Calculations on Rb2PdCl3I (space group Amm2) with r²SCAN-L (remark: doubtful) yield a mh* (harmonic average over directions) of 2.439 m_0.
Calculations on a (001)-oriented Ti₂GeO₆ surface (space group P4₂/mnm) (d_slab = 17.6 Å) with DFT-HSE06 yield an ionization energy of 6.91 eV.
Calculations on Lu at the Ti position in titanium(IV) oxide-II (1 of 16 replaced) with DFT-HSE06 yield a theoretical largest energy gap near the Fermi level of 3.694 eV, a theoretical energy gap between occupied and unoccupied states of 0.156 eV, a net μ_spin per cell of 1 μB and a highest spin magnetic moment among all atomic sites of 0.311 μB. Experiment gives TiO2 (Pbcn) an optical gap of 3.18 eV (nanostructure, roughly, taken as an indirect gap, at an unstated temperature, by EELS and diffuse reflectance, on a nanocrystalline powder).
Calculations on neutral antisite Mg on the Cu sublattice in MgScCuZn (space group F4̄3m) (32-atom supercell, elemental reference states) with DFT-r2SCAN yield a defect formation energy of 0.57 eV.
With r²SCAN+SOC, we obtain for a neutral Zr vacancy (site 3 of 4) in Zr7C2N5 (space group C2/m) (42-atom cell) a near-Fermi-level density of states (DOS, window half-width ≈ 0.4 eV) of 0.226 states/eV per atom.
With CAM-B3LYP, we obtain for InSb₂Se₃ (space group P3̄m1) (remark: doubtful) a theoretical largest energy gap near the Fermi level of 1.205 eV and a theoretical energy gap between occupied and unoccupied states of 1.205 eV.
With PET-MAD-S 1.6 (machine-learned potential), we obtain for B19′ NiTi an atomic volume of 13.6 Å³/atom. In experiments on it, the volume is 13.68 Å³/atom (diffraction).
With DFT-HSE06, we obtain for Bi at the Zr position in strontium zirconium trioxide (space group Pnma) (1 of 8 replaced) (remark: doubtful: it includes the strain energy of another functional's geometry) a substitution energy E_sub of 9.10 eV.
Calculations on a (112̄0)-oriented CoNi surface (space group P6̄m2) (d_slab = 4.9 Å) with DFT-PBEsol yield a magnetic moment of 1.29 Bohr magnetons per atom.
Calculations on a freestanding sheet of manganous bromide (space group P6₃mc) (1-layer) with EV93 yield a CBM depth below vacuum of 3.77 eV.
With DFT-PBEsol, we obtain for Ga₅Al₃Sb₈ (space group Cm) a theoretical largest energy gap near the Fermi level of 0.305 eV and a theoretical energy gap between occupied and unoccupied states of 0.305 eV.
With DFT-PBEsol, we obtain for a (101̄0)-oriented HfZr₂C₃ surface (space group P3̄m1) (d_slab = 14.2 Å) a specific surface energy of 4.00 J/m2.
Calculations on W at the Sn position in 2H-stannic sulfide (space group P3̄m1) (1 of 9 replaced) with optB86b-vdW (remark: doubtful: the moment doesn't fit the electron count, so bands are partly filled on this k-mesh) yield a net μ_spin per cell of 1.13 μB and a highest spin magnetic moment among all atomic sites of 0.633 μB.
With HSE12, we obtain for a (10-10) film of K2AlF6 (about 10 Å thick (on the ordered crystal's own axes), with Rb for the outermost K) a vacuum work function of 8.43 eV.
Calculations on M-type GdTaO4 (space group C2/c) with DFT-r2SCAN yield a highest spin magnetic moment among all atomic sites of 6.752 μB.
Calculations on a neutral vacancy on the Sb sublattice (site 3 of 3) in Ga₆AlAs₄Sb₃ (space group Cm) (supercell of 42 atoms) with DFT-HSE06 yield a theoretical energy gap between occupied and unoccupied states of 0.000 eV and a highest spin magnetic moment among all atomic sites of 0.088 μB.